LuRbO2 [P63/mmc, hexagonal], (0001) surface plane | band alignment in G0W0 (on r2SCAN's bands) | ionisation energy by G0W0 at the most stable face: 2.77 eV | electron affinity by G0W0: -3.22 eV
HgCd3S4 [P-43m] | r2SCAN+rVV10 | volume: 25.1 Å³/atom
NiY2Sb2 [I-42d, tetragonal] | HSE06 | calculated band gap: 0.00 eV
low-temperature GaLiSi2O6 clinopyroxene | r2SCAN | density: 3.77 g/cm³ | energy above competing phases: 12 meV/atom | cohesive energy: 5.79 eV/atom
GdHg8Zn7PSe8S7 [R3m], (11-20) surface | r2SCAN+rVV10 | surface energy: 0.44 J/m2
NiMgGe2O6 [C2/c, monoclinic], (110) surface plane | r2SCAN | adsorption energy of whole H2 in r2SCAN: -0.19 eV
InZn4Na3F12 [R3, rhombohedral] | HSE06 | calculated least direct gap: 4.98 eV | calculated band gap with spin-orbit coupling: 4.73 eV
NiCd2 [I4/mcm] | PBEsol | shear modulus: 29 GPa | Young's modulus: 76 GPa
CdAgBa3S3F3 [C222, orthorhombic] | r2SCAN | magnetic moment: 0.00 μB/atom
Al16Sb19 [R3, rhombohedral] | derived from HSE06, and from the study of doping limits (r2SCAN+rVV10, against HSE06's band edges) | span between the two doping limits: 0.73 eV
HfNbB2 [Cmcm] | r2SCAN | magnetic moment: 0.00 μB/atom
WTe2 [R3m, rhombohedral] | HSE06 | calculated band gap: 1.39 eV [observed: WTe2 (1T' monolayer, Pmn21): band gap 0.06 eV (monolayer, film, doped, ARPES)]
BeCoW [Imma, orthorhombic] | r2SCAN | formation energy: -0.14 eV/atom
Ga2BeSiN4 [Pna21, orthorhombic] | r2SCAN | bulk modulus: 214 GPa
Al4Ca3O9 [Cmm2, orthorhombic] | HSE06 | magnetic moment: 0.00 μB/atom
Cr3Fe2O12 [R-3, rhombohedral] | r2SCAN+U+rVV10 | magnetic moment: 0.00 μB/atom
Ag4Tl5LiS10 [C2/m, monoclinic] | r2SCAN+rVV10 | volume: 20.2 Å³/atom
Al8Pd4Ce [I4/mmm, tetragonal] | r2SCAN (remark: the magnetic order is undecided) | largest atomic moment: 0.96 μB | magnetisation: 0.00 T | size of the spin polarisation at Fermi level: 0.00 %
Ti3Ge2C2 [P-3m1, trigonal] | r2SCAN | density: 5.61 g/cm³ | cohesive energy: 6.05 eV/atom | states at Fermi level: 0.241 per eV per atom
ordered MgSn0.5Ge0.5P2 [Pc, monoclinic], (210) surface plane | r2SCAN+rVV10 | surface energy: 0.84 J/m2
NbTi5C6 [C2/m, monoclinic], (10-1) surface plane | r2SCAN | surface energy: 1.68 J/m2
ordered K3TlTa0.5Nb0.5O3F3 [Amm2, orthorhombic] | r2SCAN+rVV10 | calculated band gap: 2.51 eV
Hf3Sc2C2N3 [I4/mmm, tetragonal], (001) surface plane | the study of adsorption in HSE06 (starting from r2SCAN's structures) | adsorption energy of H by HSE06: 0.16 eV
TcTa3S6 [P6322, hexagonal], (0001) surface plane, slab: large | RPBE | adsorption energy of H by RPBE: -0.50 eV | adsorption energy of OH by RPBE: -1.45 eV | adsorption energy of H less that of OH by RPBE: 0.95 eV